## Tl3GeF7 in P4/mbm, -0.8% biaxial strain in the (001) plane
PBEsol results
electron effective mass: 0.50 m_e

## GaAl3N4 in P-4m2
r2SCAN results
volume: 10.7 Å³/atom

## HfZrN2 in Pmmn
PBE+rVV10L results
density of states within about 0.2 eV of the Fermi level: 0.265 states/eV per atom

## boron phosphide (BP) in P6_3/mmc
rev-vdW-DF2 results
calculated band gap: 0.00 eV
measured: BP (adamantine, F-43m): band gap = 2.0 eV (300 K)

## gallium(II) sulfide (GaS) in P6_3mc
r2SCAN+D3(BJ)-ATM results
lowest optical phonon at the zone centre (negative if imaginary): 14.64 cm⁻¹
mean electronic relative permittivity: 5.822
long-wavelength refractive index (mean over directions): 2.413
measured: GaS (P63/mmc): electronic permittivity = 7.2 (in the basal plane, at 295 K, by far-infrared transmission, on a single crystal), refractive index = 2.715 (at 633 nm)

## W3MoSi8 in C2/m, at 2 GPa
PBEsol results
calculated band gap: 0.00 eV

## rocksalt sodium bromide in Fm-3m, +3% uniaxial strain along [001]
SevenNet-0 (machine-learned potential) results
remark: without LO-TO splitting
highest zone-center phonon: 128 cm-1
measured: NaBr (Fm-3m): highest zone-centre phonon = 135 cm⁻¹ (film, far-infrared transmission)

## SrVBi2 in I4/mmm
PBE results
remark: doubtful: it includes the strain energy of another functional's geometry
formation energy: -0.27 eV/atom

## AlTaN2O in C2/m, +0.8% biaxial strain in the (001) plane
PBEsol results
lattice constant a: 7.659 Å
lattice constant b: 7.955 Å
lattice constant c: 5.052 Å
density: 7.023 g/cm³
mean distance to the nearest neighbour: 1.919 Å
shortest distance from O to its first shell of neighbours: 1.977 Å

## In2O3 in Pnma
PBE results
formation energy: -1.36 eV/atom
measured: In2O3 (Ia-3): formation enthalpy = -934.5 kJ/mol

## HfZr4CN4 in R3m, +1.5% biaxial strain in the (0001) plane
optB86b-vdW results
density of states within about 0.2 eV of the Fermi level: 0.313 states/eV per atom

## Ta3Au in Pm-3n, on the lattice of V3Au
LDA results
density of states within about 0.2 eV of the Fermi level: 0.929 states/eV per atom

## Ti3Mo3Al2C4 in P-3m1
r2SCAN results
lattice constant a: 3.061 Å
lattice constant c: 18.51 Å
density: 5.896 g/cm³
mean distance to the nearest neighbour: 2.223 Å
shortest distance from Al to its first shell of neighbours: 2.806 Å
longest distance from Al to its first shell of neighbours: 3.061 Å

## Ga6P5As in P3m1, +2.25% shear strain between [0001] and [1-100]
r2SCAN results
static dielectric constant: 11.4

## SnGe2Si2 in R3m
GFN1-xTB (tight binding) results
remark: without LO-TO splitting
highest zone-center phonon: 378 cm-1

## vanadium monoxide (VO) in R-3m
PBE results
volume: 9.7 Å³/atom
measured: VO (Fm-3m): volume = 8.74 Å³/atom (diffraction)

## Na2BiSbO6 in R3
r2SCAN results
calculated smallest direct gap: 1.089 eV

## CdZnSc4O8 in F-43m
MACE-MPA-0+D3(BJ) (machine-learned potential) results
bulk modulus: 156 GPa

## coloradoite (mercury telluride)
CHGNet 0.3.0 (machine-learned potential) results
shear modulus (Hill average): 0.43 GPa
Young's modulus (Hill average): 1.29 GPa
elastic constant C11: 25.75 GPa
elastic constant C12: 24.86 GPa
elastic constant C44: 0.43 GPa
Poisson's ratio (Hill average): 0.491
measured: shear modulus = 14.6 GPa (290 K, Hill average from single-crystal stiffnesses), Young's modulus = 39.4 GPa (290 K, Hill average from single-crystal stiffnesses), C11 = 53.61 GPa (single crystal, 298 K), C12 = 36.76 GPa (single crystal, 290 K, ultrasonic), C44 = 20.4 GPa (single crystal, 290 K), Poisson's ratio = 0.35 (290 K, Hill average from single-crystal stiffnesses)

## BST50 (BaSrTi2O6) in Imm2
mBJ results
electron effective mass: 0.86 m_e

## 4H diamond (carbon)
LDA results
volume: 5.5 Å³/atom
measured: C (Fd-3m): volume = 5.67 Å³/atom (283 K, diffraction)

## Zn2SSe in P-4m2, +3% biaxial strain in the (001) plane, other dimensions held
PBE results
lowest optical phonon at the zone centre (negative if imaginary): 83.76 cm⁻¹

## tetragonal thorium diarsenide
r2SCAN+SOC results
density of states within about 0.2 eV of the Fermi level: 0.329 states/eV per atom

## marcasite-type RuP2 in Pnnm, +1% uniaxial strain along [100]
PBEsol results
remark: without LO-TO splitting
highest zone-center phonon: 506 cm-1